Ni4MgMnSn2 in P4/mmm; PBE; electronic DOS in a window of about ±0.4 eV centered on the Fermi energy: 0.583 states/eV per atom; spin polarization P close to the Fermi level: -13.55 %; maximum site-projected spin moment: 3.534 Bohr magnetons; alloy formation enthalpy from the Fm3̄m parent compounds Ni₂MnSn and Ni₂MgSn: 1.208 meV per atom
trigonal ordered In₀.₅Ga₀.₅N (112̄0) in P3m1, 10.1 Å thick film; PBEsol; calculated bandgap energy: 0.74 eV [lab value: In0.5Ga0.5N (alloy, wurtzite, P63mc): band gap = 1.75 eV (film, 295 K, optical absorption)]
monoclinic ordered W₀.₅Mo₀.₅S₂ in Cm, atomically thin sheet, 1 monolayer; PBE+D3(BJ); VBM depth below vacuum: 5.77 eV
ordered Mg₀.₅Zn₀.₅O, film with its surfaces parallel to the (110) planes, around 8 Å thick, {100} surface in the parent cubic setting; PBE; calculated E_g^dir: 2.720 eV
monoclinic NbBr₄ in C2/m; PBE+D3(BJ); volume per atom: 28.7 Å³/atom [lab value: volume = 28.93 Å³/atom (298 K, diffraction)]
hcp Cu (0001) in P6₃/mmc, 12.5 Å thick film; LDA; electronic DOS in a window of about ±0.2 eV centered on the Fermi energy: 0.313 states/eV per atom
monoclinic TiSnS₂Se₂ in Cm, atomically thin sheet, 3L; PBE; total DOS at the Fermi energy: 0.201 states/eV per atom
rhombohedral Zr₂RuFeSe₂ in R3m, As incorporated on the Se sublattice (As_Se) (next to 3 Fe, 1 Ru and 6 Zr), doped with 12.5% arsenic; PBE; calculated energy gap between occupied and unoccupied states: 0.000 eV